Calculated properties

Formula  Space group  System  Method  Remark  Result  expt.
AlGa2N4Sc  P-42m  external pressure of 12 GPa  DFT-PBEsol  -  average volume per atom 11.1 Å3/atom  -
GeO8Ti3  P312  uniaxial [0001] strain of -3%  DFT-PBEsol  without LO-TO splitting  top zone-centre optical mode 1038 cm-1  -
CN2Nb2Ta  Immm  -1.5% (001) biaxial strain  DFT-PBEsol  -  average volume per atom 10.5 Å3/atom  -
InN6Sc2Y3  P2/m  -  DFT-r2SCAN  -  hole conductivity effective mass (directional harmonic mean) 0.432 m0  -
Fe2Mo2N  P4/mmm  -  DFT-PBE  -  mean density of states in a window of roughly ±0.2 eV centred on EF 0.916 states/eV per atom; spin polarisation near the Fermi level 27.92 %; largest local magnetic moment (spin contribution) 0.578 Bohr magnetons  -
cubic PbTiO3  Pm-3m  started as Pmmm  DFT-PBEsol  -  E_form -2.39 eV/atom  PbTiO3 (distorted CaTiO3 type, P4mm): formation enthalpy = -286.5 kcal/mol (298 K)
ordered Ga0.25Al0.75N  P-43m  -  DFT (LDA)  -  calculated energy gap 3.40 eV  Ga0.25Al0.75N (alloy, P63mc): band gap = 5.2 eV (film, doped, 295 K, photoluminescence)
InGaO2  -  sheet  PET-OMat-S (machine-learned potential)  -  average in-plane Young's modulus Y2D 86.23 N/m  -
Ba2NbO6Sc  P4/mmm  ordered P4/mmm structure with 33% unlike-atom pairs  DFT-PBEsol  -  average volume per atom 13.8 Å3/atom  -
Al2Cu  P-3m1  +1.2% (0001) biaxial strain  CHGNet 0.3.0 (machine-learned potential)  -  average volume per atom 15.0 Å3/atom  unstrained Al2Cu (I4/mcm): volume = 14.96 Å³/atom (diffraction)
PbZnS2  R-3m  at 2 GPa  DFT-PBE  -  ΔV/V -2.777 %  -
PPb4  I4/mmm  -  PET-MAD-S 1.6 (machine-learned potential)  -  elastic tensor component C44 5.16 GPa  -